Computed values

Pb3GeS4 (space group Pm-3m); r2SCAN meta-GGA; volume 25.2 Å³/atom
TaSCl₂ (space group C2/m, No. 12); r2SCAN+rVV10; volume 22.6 Å³/atom
Ag3O4 (space group P21/c); r2SCAN meta-GGA; volume 13.1 Å³/atom; vs measured: volume 12.84 Å³/atom (diffraction)
MgHgCd (space group P4mm, No. 99); DFT (PBEsol); volume 20.7 Å³/atom
RbCu4PoS2 (space group P4/mmm); r2SCAN meta-GGA; volume 20.1 Å³/atom
Li₂Pd₃Cu (space group P-3m1, No. 164); r2SCAN meta-GGA; volume 13.6 Å³/atom
Y₅Pt₂ (space group C2/c, No. 15); r2SCAN meta-GGA; volume 27.3 Å³/atom
LiGaGeO4 (space group Imma); HSE06 hybrid DFT; volume 9.8 Å³/atom; vs measured: LiGaGeO4 (R-3): volume 12.41 Å³/atom (diffraction)
NiHfS2 (space group P3m1); r2SCAN+rVV10; volume 16.5 Å³/atom
CaHo₃Ni₄B₁₆ (space group I4mm, No. 107); r2SCAN meta-GGA; volume 9.9 Å³/atom
LiLaSn₂ (space group Cmcm, No. 63); r2SCAN meta-GGA; volume 25.4 Å³/atom
ZnGa₂AsP₂H₃Se (space group Pm, No. 6); HSE06 hybrid DFT; volume 18.8 Å³/atom